compound	symmetry	system	method	remark	result	experimental value
Pt	Fm-3m	+3% uniaxial strain along [001], other dimensions held	MEAM (force field)	-	energy difference ΔE with respect to the unstrained lattice 14.11 meV atom⁻¹; applied uniaxial stress (σ > 0 for tension) 9.676 GPa	-
SrGaAlS₄	P4/nbm, No. 125	-	r2SCANh	-	calculated band-gap energy 4.3 eV	-
In₂GaAl₂N₅	I4̄m2, No. 119	-	LDA	doubtful	ε∞ (isotropic average) 6.467; n_avg (long-wavelength limit, mean over directions) 2.543	-
PtSnSeS₂	C2/m, No. 12	-	r2SCAN+rVV10	without LO-TO splitting	top zone-centre optical mode 379 cm^-1	-
CV₂	P3̄m1, No. 164	sheared by +3.6% between the [0001] and [11̄00] axes	MACE-MPA-0 (machine-learned potential)	-	minimum optical phonon frequency ω_min at the Γ point (imaginary modes negative) 182.8 cm^-1	-
Cs₂AgInCl₆ double perovskite	Fm3̄m, No. 225	-	PBEsol+D4	without LO-TO splitting	top zone-centre optical mode 285 cm^-1	highest zone-centre phonon = 298 cm⁻¹ (powder, Raman spectroscopy)
BaSr₂CoSi₂O₈	P3̄m1, No. 164	-	HSE06	without LO-TO splitting	top zone-centre optical mode 1023 cm^-1	-
MgPd₂Ag₃	P6/mmm, No. 191	-	WC	-	density of states N(E) averaged over approximately EF ± 0.2 eV 0.300 states/eV per atom	-
ZrAlGa₂	P4/mmm, No. 123	-	HSE06	-	calculated band-gap energy 0.0 eV	-
orthorhombic GeSe	-	-	r2SCAN+rVV10	-	maximum first-shell bond length around selenium 2.560 Å	-
HfTi₅Mo₂Ga₄	C2/m, No. 12	biaxially strained by +2.4% in the (001) plane, cell otherwise fixed	OFR2	-	density of states N(E) averaged over approximately EF ± 0.4 eV 0.608 states/eV per atom	-
CSi₉	R3m, No. 160	-	PET-MAD-S 1.6 (machine-learned potential)	-	formation enthalpy 0.2 eV/atom	-
InAl₃AsP₃	Amm2, No. 38	-	r2SCAN	-	average volume per atom 22 Å³ per atom	-
PdAu₂Sn₄	R3̄m, No. 166	-	BEEF-vdW	-	density of states N(E) averaged over approximately EF ± 0.2 eV 0.443 states/eV per atom	-
CaAlSnGe₂	Cm, No. 8	-	PET-MAD-S 1.6 (machine-learned potential)	doubtful: the cell and its end members may not have kept one structure	mixing enthalpy with respect to P3̄m1 CaAl₂Ge₂ and P3̄m1 CaSn₂Ge₂ 80.14 meV atom⁻¹	-
orthorhombic LaYO₃	-	under 6 GPa pressure	r2SCAN+D3(BJ)-ATM	-	minimum optical phonon frequency ω_min at the Γ point (imaginary modes negative) 74.70 cm^-1; ε∞ (isotropic average) 4.284; n_avg (long-wavelength limit, mean over directions) 2.070	-
LuPd₂Ga₂	I4/mmm, No. 139	cell parameters taken from LuPd₂Si₂	r2SCAN	-	bulk resistivity at room temperature 23 μΩ·cm	-
Ti2ZnGa3	R-3m	on the lattice of Zr2ZnGa3	HSE12s+SOC	-	calculated band-gap energy 0.0 eV	-
SrZrSi₂O₇	C2, No. 5	-1% equibiaxial strain in (001)	r2SCAN	without LO-TO splitting	top zone-centre optical mode 989 cm^-1	-
Al2Si2S3O3	P1	-	HSE06+BSE	-	n(589 nm) with excitonic effects 2.425	-
WCo	Pmma, No. 51	biaxially strained by +1.5% in the (001) plane, cell otherwise fixed	r2SCAN+rVV10	-	calculated band-gap energy 0.0 eV	-
Bi₂TlO₄F	C2/m, No. 12	cell parameters taken from Bi₂InO₄F	B1WC	-	calculated band-gap energy 2.8 eV	-
PdAgO2	Pmmm	-1% biaxial strain in the (001) plane	PBEsol+DMFT	-	highest long-lived on-site d-electron moment in the paramagnetic (PM) phase 0.029 Bohr magnetons; largest instantaneous d-shell magnetic moment 0.869 Bohr magnetons; mass enhancement m*/m 1.015	-
In₂Al₂PAs₃	Cm, No. 8	-	r2SCAN	-	average volume per atom 25 Å³ per atom	-
ZnHgTi₂O₆	R3, No. 146	+2.4% strain along the [0001] axis, no transverse cell relaxation	PET-OMAD-S (machine-learned potential)	-	energy difference ΔE with respect to the unstrained lattice 3.754 meV atom⁻¹; applied uniaxial stress (σ > 0 for tension) 4.470 GPa	-
cristobalite-type BAsO4	I-4	+1.2% biaxial strain in the (110) plane	G0W0+BSE	-	lowest direct exciton binding energy 1.842 eV; energy of the lowest optically active exciton 6.575 eV; n(589 nm) with excitonic effects 1.700	unstrained BAsO4 (tetragonal, I-4): refractive index = 1.68 (at 589 nm)
PtS	P4₂/m, No. 84	-0.75% equibiaxial strain in (001)	r2SCAN	-	minimum optical phonon frequency ω_min at the Γ point (imaginary modes negative) 79.65 cm^-1	-
ScGaN₂	P2/m, No. 10	+1.2% equibiaxial strain in (100)	LDA	-	calculated band-gap energy 1.1 eV	-
Zr₂V₃Al	R3̄m, No. 166	-	r2SCAN	-	formation enthalpy -0.1 eV/atom	-
CuBC₄N₄	P4̄3m, No. 215	-1.6% equibiaxial strain in (001)	r2SCAN	-	calculated minimum vertical band gap 3.568 eV	-
RhAsTe	P213	-	r2SCAN+D3(BJ)-ATM	doubtful	static k value 26	-
Li₃Ti₃Ir₃SnSi₂	Imm2, No. 44	-	AM05	doubtful	average electron effective mass 0.80 m_e	-